Crystal & Symmetry & Case & measured & Theory & Remark & Result \\
\hline
trigonal Pt1 S4 Se2 V2 & P3m1, #156 & - & - & LDA & doubtful: it includes the strain energy of another functional's geometry & formation energy -0.70 eV/atom \\
alpha-cristobalite SiO2 & P41212, #92 & - & highest zone-centre phonon 1196 cm⁻¹ (powder, infrared spectroscopy) & PBEsol & without LO-TO splitting & highest zone-center phonon 1184 cm-1 \\
tetragonal Al1 Co1 Cu1 & I4mm, #107 & under uniaxial strain of -2.4% in the [110] direction & - & HISS & - & calculated band gap 0.00 eV \\
cubic Au1 Ni7 & Fm-3m, #225 & - & - & OFR2 & - & formation energy 0.09 eV/atom \\
tetragonal Al8 Co1 Zr2 & P4/mmm, #123 & - & - & r2SCAN & - & resistivity at 300 K 14.5 μΩ cm \\
rhombohedral C4 Mo3 Ti4 Zr1 & R3m, #160 & - & - & PET-MAD-S 1.6 (machine-learned potential) & doubtful: the cell is unstable against strain in DFT & elastic constant C44 69.75 GPa; Poisson's ratio (Hill average) 0.326; longitudinal speed of sound in a polycrystal 6.450 km/s; transverse speed of sound in a polycrystal 3.280 km/s; elastic Debye temperature 463.1 K \\
Zr2BiSb & R3m & -2.25% uniaxial strain along [0001], other dimensions held & - & r2SCAN & - & density of states within about 0.2 eV of the Fermi level 0.273 states/eV per atom; mean Fermi velocity 2.990 10⁵ m/s; energy relative to the unstrained cell 5.869 meV/atom; uniaxial stress, positive in tension -3.313 GPa \\
YHfGe & P4/nmm & - & - & WC & - & density of states within about 0.2 eV of the Fermi level 0.809 states/eV per atom \\
wurtzite MgTe & - & - & band gap 3.49 eV (β, wurtzite, direct) & LDA & - & calculated band gap 2.25 eV \\
monoclinic Cu2 S1 Sc2 Te3 & C2, #5 & biaxial ε∥ = +1.5%, (100) plane & - & r2SCAN & - & longest distance from S to its first shell of neighbours 2.439 Å; strain normal to the (100) plane -1.157 % \\
tetragonal Pt4 Ta3 V1 & I4/mmm, #139 & - & - & PBEsol & - & density of states within about 0.4 eV of the Fermi level 0.660 states/eV per atom; shear modulus (Hill average) 136.5 GPa; Young's modulus (Hill average) 350.5 GPa; highest zone-centre vibration of the computed cell 237.5 cm⁻¹; energy of mixing from VPt and TaPt in the P4/mmm structure 8.551 meV/atom; Poisson's ratio (Hill average) 0.284 \\
hexagonal Be1 K1 Sb1 & P63/mmc, #194 & - & - & PBEsol & - & elastic constant C13 7.72 GPa; elastic constant C33 45.20 GPa; elastic constant C44 14.79 GPa; Poisson's ratio (Hill average) 0.203; longitudinal speed of sound in a polycrystal 4.364 km/s; transverse speed of sound in a polycrystal 2.663 km/s \\
Al3B2As5 & Imm2 & - & - & PBEsol & - & bulk modulus 90 GPa \\
tetragonal Cu6 S2 Se1 & I4/mmm, #139 & - & - & PET-OMat-S (machine-learned potential) & - & formation energy -0.03 eV/atom \\
Mn3FeAl6 & Amm2 & - & - & AM05 & doubtful: it includes the strain energy of another functional's geometry & formation energy -0.25 eV/atom \\
orthorhombic Bi1 K1 Li2 & Pmmn, #59 & - & - & r2SCAN & - & hole mass (harmonic mean over directions) 0.255 m_e; highest zone-centre vibration of the computed cell 379.7 cm⁻¹ \\